Computed values

Task: estimate the DFT (LDA) result for MgTe (F-43m) (-1.2% uniaxial strain along [110]).
Answer: cell volume per atom 32.1 Å3/atom
As measured, unstrained MgTe (P63mc) has a volume of 33.00 Å³/atom (diffraction).

Q: What does optPBE-vdW give for Mg2BeHgZn2S6 (C2)?
A: The cell volume per atom is 21.1 Å3/atom.

Q: What does MACE-MPA-0 (machine-learned potential) give for B2S3 (Cmc21)?
A: The cell volume per atom is 14.7 Å3/atom.
Experiment gives B2S3 (P21/c) a volume of 20.04 Å³/atom (diffraction).

Q: What does r2SCAN+D3(BJ)-ATM give for Nb2N2SO (P-1)?
A: The cell volume per atom is 12.2 Å3/atom.

Q: What does vdW-DF3-opt1 give for Ag2 Pd2 Zn1 (I4/mmm)?
A: The cell volume per atom is 15.2 Å3/atom.

Q: What does PET-OMat-S (machine-learned potential) give for As2 Ba1 Sr1 Zn1 (Cmc21)?
A: The cell volume per atom is 29.6 Å3/atom.

Q: What does OFR2 give for Al2 O5 Zr1 (Cmcm) ((001) in-plane biaxial strain of -0.5%)?
A: The cell volume per atom is 11.1 Å3/atom.

Q: What does BEEF-vdW give for Al2 B4 Hf3 (R32) (under uniaxial strain of +0.8% in the [1-100] direction)?
A: The cell volume per atom is 12.5 Å3/atom.